Computed values

hexagonal indium nitride(10$\bar{1}$0) surface, film 6.1 angstroms in thickness | DFT (PBEsol) | calculated electronic band gap 0.6 eV; vs experimental value: bulk InN (P63mc): band gap = 0.7 eV (300 K, direct)
SnSiO4 in Pmn21, (100) surface, 8.9 Å film | HSE06@PBE | calculated electronic band gap 2.2 eV
tetragonal potassium sodium niobate (KNaNb$_{2}$O$_{6}$) in P4/mmm | PBE0@PBE | calculated electronic band gap 4.1 eV
CuAlTe2 in I-42d, (110) surface, 8.5 Å film | hybrid DFT (HSE06) | calculated electronic band gap 1.6 eV; vs experimental value: bulk CuAlTe2 (chalcopyrite, I-42d): band gap = 2.06 eV (300 K)
CdI2-type tin diselenide, nanosheet, thickness of 2 layers | HSE06@PBE | calculated electronic band gap 1.3 eV; vs experimental value: bulk SnSe2 (P-3m1): optical gap = 1.21 eV (300 K, piezoreflectance)
hexagonal gallium(II) sulfide, nanosheet, thickness of 2 layers | DFT-LDA | calculated electronic band gap 2.0 eV; vs experimental value: GaS (beta-GaS, hexagonal layered, P63/mmc): band gap = 2.44 eV (few layers, 10.3 nm, spectroscopic imaging ellipsometry)
RuAl2 in I4/mmm, (100) surface, 15.6 Å film | DFT (PBE) | calculated electronic band gap 0.0 eV; vs experimental value: bulk RuAl2 (Fddd): band gap = 0.3 eV (polycrystal, 95% dense, Arrhenius fit of resistivity above 500 K)
KO$_{4}$Cl, (001)-cut slab, thickness ≈ 7 Å, Se substituted for the outermost O | DFT (PBE) | calculated electronic band gap 1.1 eV
tetragonal Pb$_{4}$SnSe$_{5}$(110) surface in I4/mmm, film 6.1 angstroms in thickness | DFT (PBEsol) | calculated electronic band gap 0.9 eV
monoclinic Sr2ZnB2O6 in C2/m, #12 | HSE06@PBE | calculated electronic band gap 5.6 eV
zirconium trisulfide (ZrS$_{3}$), nanosheet | hybrid DFT (HSE06) | calculated electronic band gap 2.1 eV
cubic indium (In) in Im$\bar{3}$m, (001) surface, film 17.1 angstroms in thickness | DFT (r2SCAN) | calculated electronic band gap 0.0 eV; vs experimental value: bulk In (I4/mmm): band gap = 0 eV (a metal, no gap)
Zr3N2 in R-3c, (0001) surface, 10.5 Å film | DFT-LDA | calculated electronic band gap 0.0 eV
ZrTi4N5 in C2/m | DFT (r2SCAN) | calculated electronic band gap 0.0 eV
monoclinic lead sulfite (PbSO$_{3}$) in P2$_{1}$/m, (010) surface, film 8.0 angstroms in thickness | HSE06@PBE | calculated electronic band gap 3.7 eV
trigonal Sn$_{2}$W$_{2}$S$_{4}$TeSe$_{3}$ in P3m1 | DFT (PBEsol) | calculated electronic band gap 0.0 eV
monoclinic ZrBr$_{2}$Cl$_{2}$ in P2 | HSE06@PBE | calculated electronic band gap 4.2 eV
CoPt2Cu in Pmmm, (110) surface, 6.5 Å film | revPBE | calculated electronic band gap 0.0 eV
orthorhombic lanthanum orthoantimonate (LaSbO$_{4}$) in Pbcn, (100) surface, film 8.1 angstroms in thickness | PBE0@PBE | calculated electronic band gap 4.9 eV
tetragonal Ge$_{5}$Si(100) surface in I$\bar{4}$m2, H-capped slab of thickness 8.1 Å | GLLB-SC | calculated electronic band gap 1.6 eV
Ba2ScTaS6 in R-3, (11-20) surface, 10.6 Å film | hybrid DFT (HSE06) | calculated electronic band gap 1.7 eV
chalcopyrite magnesium silicon nitride(110) surface, film 8.1 angstroms in thickness | PBE0@PBE | calculated electronic band gap 4.6 eV; vs experimental value: bulk MgSiN2 (Pna21): band gap = 5.6 eV (X-ray emission and absorption)
orthorhombic TiMoGe$_{2}$Si$_{2}$(110) surface in F222, film 8.4 angstroms in thickness | DFT (r2SCAN) | calculated electronic band gap 0.0 eV
orthorhombic SnGeO$_{4}$(010) surface in Cmmm, film 10.0 angstroms in thickness | hybrid DFT (HSE06) | calculated electronic band gap 2.2 eV